We ran HSE06+D3 on orthorhombic C2HCl5 (Pnma, #62) and found that its calculated minimum vertical band gap is 6.366 eV.

When monoclinic C3H6CrN2O6 (P21/m, #11) (at 0.5 GPa) is calculated with HSE06, the calculated minimum vertical band gap is 2.851 eV.

We ran HSE06+D3 on tetragonal MgAu2F12 (P-4m2, #115) and found that its calculated minimum vertical band gap is 3.624 eV.

We ran HLE17 on BaSr2GaO4F (I4/mcm) and found that its calculated minimum vertical band gap is 5.142 eV.

We ran DD-r2SCANH on Na5CuO2Te (P4/mmm) and found that its calculated minimum vertical band gap is 3.821 eV.

When α-tetrathiafulvalene (C6H4S4) ((001) plane strained biaxially by +1.5%) is calculated with BEEF-vdW, the calculated minimum vertical band gap is 1.436 eV.

We ran HSE06+D3 on monoclinic BiSb3S2Se2Te2 (Pm, #6) (-3.6% axial strain along [100] at fixed cross-section) and found that its calculated minimum vertical band gap is 0.626 eV, its strain energy per atom is 9.101 meV/atom and its uniaxial stress (+ tensile, − compressive) is -2.889 GPa.

When cubic ordered KCd0.5Zn0.5F3 (Fm-3m, #225) is calculated with HSE06, the calculated minimum vertical band gap is 5.493 eV.

When monoclinic ordered BBr1.5I1.5 (Pm, #6) (at 8 GPa) is calculated with HSE06+D3, the calculated minimum vertical band gap is 3.053 eV.

We ran HSE06 on tetragonal P3Cl14Br (I4/m, #87) (-3% axial strain along [110] at fixed cross-section) and found that its calculated minimum vertical band gap is 2.952 eV.

When rhombohedral thallium hexafluoroantimonate (R-3m, #166) (input structure in space group R-3m) is calculated with r²SCAN, the calculated minimum vertical band gap is 4.916 eV.

When trigonal Mg2Sc2S3Te2 (P-3m1, #164) (fixed Mg2Al2S3Te2 cell) is calculated with LDA, the calculated minimum vertical band gap is 1.486 eV.

We ran r2SCAN+D3(BJ) on monoclinic TiPt2S2Se4 (Cm, #8) (shear strain of +3% between the [100] and [010] directions) and found that its calculated minimum vertical band gap is 0.679 eV.

We ran HSE06 on Sn2TiO4 (P42/mbc) (+4.5% biaxial strain in the (001) plane) and found that its calculated minimum vertical band gap is 2.250 eV. When Sn2TiO4 (P42/mbc) is measured, the optical gap is 1.5 eV (roughly, the onset of the photovoltage, at an unstated temperature, by surface photovoltage spectroscopy, on a powder).

When tetragonal Ba4Bi2S (I4/mmm, #139) is calculated with HSE06, the calculated minimum vertical band gap is 0.978 eV and the hole effective mass (harmonic mean over directions) is 0.369 mₑ.

When orthorhombic ordered Ga0.625Al0.375P (Amm2, #38) (uniaxial [001] strain of -3%) is calculated with SOGGA, the calculated minimum vertical band gap is 1.077 eV.

When Cs2InBiI6 (R-3) is calculated with HSE12s, the calculated minimum vertical band gap is 1.226 eV.

We ran HSE06+D3 on triclinic C12H12N2Te2 (P-1, #2) and found that its calculated minimum vertical band gap is 2.273 eV.

We ran LDA on hexagonal BaPdS3 (P63/mmc, #194) (remark: doubtful: the gap is so narrow that the bands may be crossed or inverted) and found that its calculated minimum vertical band gap is 0.324 eV.

When tetragonal Ca4Bi2O (I4/mmm, #139) (uniaxial [100] strain of +1%) is calculated with MGGAC, the calculated minimum vertical band gap is 1.802 eV.

We ran BEEF-vdW on tungsten bronze K2LaNb5O15 ((001) plane strained biaxially by -2.4%) and found that its calculated minimum vertical band gap is 2.309 eV.

We ran HSE06 on scheelite-type potassium pertechnetate (I41/a, #88) ((001) plane strained biaxially by -1.6%) and found that its calculated minimum vertical band gap is 4.791 eV.

We ran HSE06+D3 on monoclinic hafnium triselenide (P21/m, #11) (uniaxial [100] strain of +2%) and found that its calculated minimum vertical band gap is 1.340 eV, its strain energy per atom is 2.670 meV/atom and its uniaxial stress (+ tensile, − compressive) is 1.790 GPa.

When orthorhombic CuAsS (Pbcn, #60) is calculated with r²SCAN, the calculated minimum vertical band gap is 0.490 eV.